DFT-PBE gives Fe3Ni2 (P4/mmm) (-2.4% biaxial strain in the (001) plane) a net spin moment of 1.7 μB per atom. Experimentally, unstrained Fe0.6Ni0.4 (alloy, Fm-3m) has a saturation moment per atom of 1.8 μB (experimental value quoted from Swartzendruber et al.).